DFT results

compound, symmetry, case, functional, remark, result, experiment
fcc Ti, -, -, MEAM (force field), -, volume per atom 18 A^3/atom, Ti (P63/mmc): volume 17.64 Å³/atom (diffraction)
ordered PbSe₀.₅Te₀.₅, P4/mmm, -, DFT-PBE, doubtful: the gap is so narrow that the bands may be inverted, harmonic average of the effective mass of holes over crystal directions 0.114 m_e, -
Mg₂AgCd, Fm3̄m, at 8 GPa, DFT-r2SCAN, -, volume per atom 17 A^3/atom, -
GaAl3Sb4, Pmm2, -, DFT (LDA), "doubtful: the k-mesh, or the interpolation on it, may be too coarse", density of electronic states g(E) within roughly 0.2 eV on either side of the Fermi level 0.592 states/eV per atom, -
TiS₂, P3̄m1, -, LDA (VWN), -, density of electronic states g(E) within roughly 0.2 eV on either side of the Fermi level 0.209 states/eV per atom; mean Fermi speed 3.590 10⁵ m/s, -
Cr₁₀BGe₆, P3̄1m, -, DFT-PBE, -, volume per atom 13 A^3/atom, -
Ti₂Ga, P6₃/mmc, at 2.5 GPa, DFT-PBEsol, -, volume per atom 15 A^3/atom, Ti2Ga (P63/mmc) at ambient pressure: volume 16.15 Å³/atom (diffraction)
AlBNP, P-6m2, -, PBE+D2, -, calculated band gap E_g 0.6 eV, -
SnSi₂Ge₃, Cc, -1.5% biaxial strain parallel to (001), DFT-r2SCAN, -, lattice parameter a 6.902 Å; cell length b 11.98 Å; c-axis lattice parameter 7.022 Å; density 4.750 g/cc; average nearest-neighbor distance ⟨d_NN⟩ 2.411 Å; shortest bond length from Sn to its first coordination sphere 2.596 Å, -
GeSb₂Te₄, -, "isolated sheet, uniaxial strain of +0.5% in the sheet plane, transverse to the shortest primitive vector", HSE06@PBE, doubtful, E_vac − E_CBM 4.1 eV, -
VGe₃, Pm3̄n, -0.75% [111] uniaxial strain, CHGNet 0.3.0 (machine-learned potential), -, "strain-induced change in total energy -6.906 meV/atom; uniaxial stress (+ tensile, − compressive) 6.141 GPa", -
LuFe₂GeC, Cmcm, -, DFT-PBE, -, volume per atom 13 A^3/atom, -
Sc₂GaAl₂Sb₅, P1, ordered Cm structure with 42% unlike-atom pairs, DFT-PBEsol, -, volume per atom 31 A^3/atom, -
half-Heusler YPdBi, F4̄3m, -, BLYP, -, volume per atom 27 A^3/atom, -
SnCd₃Se₂Te₂, P4mm, +1.6% [110] uniaxial strain, rev-vdW-DF2, -, calculated band gap E_g 0.0 eV, -
oP10-FeB₄, -, -, PET-MAD-S 1.6 (machine-learned potential), -, volume per atom 7 A^3/atom, volume 7.28 Å³/atom (diffraction)
BiScSe2Te, R3m, -, DFT (LDA), -, average electron effective mass 1.04 m_e, -
ordered Cd₀.₅Zn₀.₅Se₀.₅Te₀.₅, P3m1, +0.75% biaxial strain parallel to (112̄0), PET-OMAD-S (machine-learned potential), -, strain-induced change in total energy 0.829 meV/atom; half-trace of the in-plane stress tensor (compression negative) 0.626 GPa, -
ordered In₀.₅Al₀.₅P, P4̄m2, -1% [001] uniaxial strain, r2SCAN+rVV10, -, "strain-induced change in total energy 0.487 meV/atom; uniaxial stress (+ tensile, − compressive) -0.703 GPa", -
ordered KTa₀.₅Nb₀.₅O₃, P4/mmm, +1% biaxial strain parallel to (110), DFT-PBE, without LO-TO splitting, highest phonon wavenumber at q = 0 (without LO–TO splitting) 755 cm⁻¹, -
BiAlO3, I4/mcm, -, MACE-MPA-0 (machine-learned potential), -, volume per atom 11 A^3/atom, -
SnSiGe2O8, Imm2, -, DFT-PBEsol, -, enthalpy of formation -2.0 eV/atom, -
CaAgZn, C2/m, -1.5% biaxial strain parallel to (001), DFT-PBEsol, -, volume per atom 21 A^3/atom, -
Ru₃Co₆Ag₅, P3m1, -, SevenNet-0 (machine-learned potential), -, lowest optical-branch frequency at the BZ center (negative for an imaginary mode) 12.54 cm⁻¹, -